First-principles data

PBEsol predicts that La-site vanadium in anti-ThCr2Si2-type La2BiO2 (1 in 10) has a substitutional energy of 4.53 eV.
PBEsol gives Fe5Co2Ni5 in C2/m a density of states N(E) averaged over approximately EF ± 0.4 eV of 0.990 states/eV per atom, a spin polarization around the Fermi energy of -44.56 % and a largest single-site spin moment (m_max) of 2.620 μB.
HISS predicts that LaScZnIn in P4_2/mmc has a calculated band gap Eg of 0.00 eV.
MS-PBEl gives the (010) surface of YWN3 in C2/m (5.3 Å film) an electron affinity of 4.27 eV.
HSE06 gives the ordered Mg0.5Hg0.5S(100) surface in Pna2_1 (10.6 Å film) an ionization energy of 6.65 eV.
r2SCAN predicts that SrHOBr in P6_3mc has a hole effective mass mh* harmonically averaged over directions of 1.380 m_0.
PBEsol gives MnPdCo5Ni in Amm2 a volume of 11.3 Å3/atom.
HSE06 predicts that the CrAu8(100) surface in I4/mmm (8.6 Å film) (remark: doubtful: it includes the strain energy of another functional's geometry) has a surface energy per unit area of 1.04 J/m².
PET-MAD-S 1.6 (machine-learned potential) predicts that CaZnP in C2/m has a volume of 21.1 Å3/atom.
r2SCAN gives the SrGaN(100) surface in P4/nmm (9.4 Å film) a surface energy per unit area of 1.02 J/m².
HSE06 predicts that the As_Sn defect in Ta3Sn in P4/mmm (1 in 8) has a density of states N(E) averaged over approximately EF ± 0.4 eV of 0.543 states/eV per atom.
LDA predicts that a neutral Se-on-Sn antisite (site 2 of 2) in Sn2GeSe3 in P3m1 (24-atom cell, from the pure elements) (remark: doubtful: it includes the strain energy of another functional's geometry) has a defect formation energy of 1.86 eV.
TM predicts that ordered Hf0.75Zr0.25C in Pm-3m (remark: doubtful: the k-mesh, or the interpolation on it, may be too coarse) has a density of states N(E) averaged over approximately EF ± 0.4 eV of 0.105 states/eV per atom.
HSE06 gives the ordered Hf1.5Zr0.5BiAs(11-20) surface in P3m1 (5.9 Å film) a density of states N(E) averaged over approximately EF ± 0.2 eV of 0.248 states/eV per atom.
PET-MAD-S 1.6 (machine-learned potential) predicts that Zn2WO4 in C2/c has a bulk elastic modulus of 86 GPa.
v2-sregTM gives Hf4Zr4CN7 in Cm a density of states N(E) averaged over approximately EF ± 0.4 eV of 0.297 states/eV per atom.
As measured, bulk Rh (Fm-3m) has a band gap of 0 eV (a metal, no gap). PBEsol predicts that the Rh(0001) surface in R-3m (13.1 Å film) has a calculated band gap Eg of 0.00 eV.
MS-B86bl predicts that Ti2IrCo2PtAl2 in P-4m2 has a density of states N(E) averaged over approximately EF ± 0.4 eV of 0.307 states/eV per atom, a spin polarization around the Fermi energy of 88.65 % and a largest single-site spin moment (m_max) of 1.438 μB.
r2SCAN predicts that the Mg4In3Ga2(110) surface in C2/m (8.0 Å film) (remark: doubtful: the cells may differ in a second way, such as a distortion that only some of them made, so their differences needn't come from the stated change) has an E_vac − EF of 4.05 eV.
HSE06 gives the YGa3Al2(10-10) surface in P-3m1 (11.7 Å film) (remark: doubtful: it includes the strain energy of another functional's geometry) a surface energy per unit area of 1.04 J/m².
r2SCAN gives the Nb_Ta defect (site 1 of 2) in HfTa2MoC3 in R3m (1 in 8) a density of states N(E) averaged over approximately EF ± 0.4 eV of 0.271 states/eV per atom.
PBEsol gives the Sc2Pt4AlGe(010) surface in Amm2 (7.0 Å film) a density of states N(E) averaged over approximately EF ± 0.2 eV of 0.456 states/eV per atom.
r2SCAN+D3(BJ) gives Sr2CuGe2O7 in P-421m a calculated band gap Eg of 0.85 eV.
r2SCAN gives ZnGa4Al5 in P-1 a density of states N(E) averaged over approximately EF ± 0.4 eV of 0.335 states/eV per atom.
PET-MAD-S 1.6 (machine-learned potential) gives ScHfCu in P4/nmm a C44 of 58.28 GPa, a Voigt-Reuss-Hill Poisson ratio ν_VRH of 0.280, a polycrystalline P-wave velocity of 4.093 km s⁻¹, a transverse sound velocity vt of the polycrystalline aggregate of 2.262 km s⁻¹ and a Debye characteristic temperature from elastic data of 280.4 K.
PBEsol predicts that the Ca2CuAl3(10-10) surface in P6_3/mmc (9.7 Å film) has a surface energy per unit area of 0.94 J/m².
PBEsol+DMFT gives the Zn_Ni defect in Ba3NiO4 in R-3c (1 in 4) a long-time d-shell moment in the paramagnet (maximum over sites) of 1.892 μB and a maximum instantaneous local moment of a d shell of 1.934 μB.
r2SCAN+rVV10 gives the Pt_Ir defect (10-fold site) in ZrIrSn in P-62c (1 in 12) a substitutional energy of -0.53 eV.
WC predicts that the Se_Cl defect (1-fold site) in diaboleite (H4Pb2CuO4Cl2) (1 in 4) (remark: doubtful: it includes the strain energy of another functional's geometry) has a substitutional energy of 2.44 eV.
MACE-MPA-0+D3(BJ) (machine-learned potential) gives the Te_Ga^{0} defect (site 4 of 4) in ordered GaTe0.25S0.75 in P3m1 (32-atom cell, from the pure elements) a defect formation energy of 3.08 eV.
M08-HX gives the Zn_i^{0} defect in CdZn2STe2 in I-4m2 (30-atom cell) a calculated maximum gap around the Fermi energy of 3.786 eV and a calculated E_LUMO − E_HOMO of 3.786 eV.
r2SCAN gives the Va_Mg^{0} defect (site 1 of 2) in Mg4ZrNb3N8 in R-3m (32-atom cell, from the pure elements) a defect formation energy of 2.87 eV.